Simulation summary

Compound, Space group, System, Method, V/N [Å^3/atom], experiment
SiSn, R3m, -, AM05, 27.4, -
scandium orthoaluminate, R3m, -, SCAN, 10.3, ScAlO3 (Pnma): volume 9.30 Å³/atom (diffraction)
In4AlGaAs4Sb2, P3m1, -, GGA-PBEsol, 28.5, -
scandium iridium silicide ScIrSi3, I4mm, -, MACE-MPA-0 (machine-learned potential), 16.2, -
GdTbP2O8, I-4m2, -, PBE+U, 12.6, -
tetragonal lead(II) titanate, -, -, vdW-DF-cx, 12.4, "volume 12.62 Å³/atom (298 K, diffraction)"
orthorhombic molybdenum hemicarbide, -, pressure: 7.5 GPa, CHGNet 0.3.0 (machine-learned potential), 12.3, -
Hg2Zn2SeTe3, Pm, (001) in-plane biaxial strain of -2%, PET-OMAD-S (machine-learned potential), 28.9, -
alpha-quartz silicon(IV) oxide, P3_221, (0001) in-plane biaxial strain of +2%, GGA-PBEsol, 13.4, unstrained SiO2 (P3121): volume 12.58 Å³/atom (diffraction)
potassium zinc bismuth arsenide K4ZnBiAs, R3m, -, r²SCAN, 40.6, -
O1-cobalt(IV) oxide, P-3m1, -, rev-vdW-DF2, 9.5, CoO2 (Cm): volume 10.12 Å³/atom (diffraction)
TiNbB2, P4/mmm, -, LDA, 11.4, -
anatase-type tin(IV) oxide, -, (001) in-plane biaxial strain of +2.4%, GGA-PBEsol, 14.1, unstrained SnO2 (P42/mnm): volume 11.92 Å³/atom (diffraction)
Cd3S2Se, P3m1, (0001) in-plane biaxial strain of -2%, PET-MAD-S 1.6+D3(BJ) (machine-learned potential), 25.5, -
D022 niobium trialuminide, I4/mmm, pressure: 3 GPa, r²SCAN, 15.4, -
Pt, Fm-3m, at 5 GPa, EAM (force field), 14.8, Pt (Fm-3m) at ambient pressure: volume 15.08 Å³/atom (diffraction)
carborundum, Imm2, -, GFN1-xTB (tight binding), 11.5, SiC (R3m): volume 10.33 Å³/atom (diffraction)
LaSi2TaO8, I-4m2, pressure: 5 GPa, GGA-PBEsol, 11.5, -
Sn2GeSi7, R3m, +3% biaxial strain in the (0001) plane, PET-OMAD-S (machine-learned potential), 23.9, -
YZnPO, R-3m, (10-10) in-plane biaxial strain of -0.8%, GGA-PBEsol, 15.9, -
perovskite caesium cadmium fluoride, -, (001) in-plane biaxial strain of -2%, GGA-PBEsol, 17.3, -
Janus SnSSe, P3m1, at 1 GPa, PBE+D3(BJ), 23.3, -
antifluorite dimagnesium germanide, -, -, PET-MAD-S 1.6+D3(BJ) (machine-learned potential), 21.1, -
GeSi7, Pmm2, -, GGA-PBEsol, 20.4, -